First-principles data

Q: What does PET-MAD-S 1.6 (machine-learned potential) give for tetragonal ZnIn2 (#140) (under uniaxial strain of +2.4% in the [001] direction)?
A: The V/N is 21.9 Å³/atom.

Task: estimate the LDA result for zinc-blende InBi.
Answer: V/N 36.8 Å³/atom
As measured, InBi (P4/nmm) has a volume of 29.88 Å³/atom (diffraction).

Q: What does rVV10 give for monoclinic Hf2ZrSe4Te2 (#12)?
A: The V/N is 28.2 Å³/atom.

Task: estimate the rigid-ion Morse (force field) result for monoclinic ordered Mg0.25Zn0.75O (#8) ((100) biaxial strain, ε = -3%).
Answer: V/N 11.5 Å³/atom

Task: estimate the PBE result for NaMgSb (P4/nmm) (-3.6% biaxial strain in the (001) plane).
Answer: V/N 26.4 Å³/atom
Experiment gives unstrained NaMgSb (P4/nmm) a volume of 27.57 Å³/atom (diffraction).

Task: estimate the r2SCAN+D4 result for AlN (pressure: 12 GPa).
Answer: V/N 9.8 Å³/atom
In the lab, AlN (P63mc) at ambient pressure shows a volume of 10.43 Å³/atom (diffraction).

Task: estimate the PBEsol result for RhAuPb4 (I422).
Answer: V/N 23.6 Å³/atom

Q: What does PET-OMat-S (machine-learned potential) give for monoclinic VCrSe2 (#12) (under uniaxial strain of +2.4% in the [010] direction)?
A: The V/N is 18.1 Å³/atom.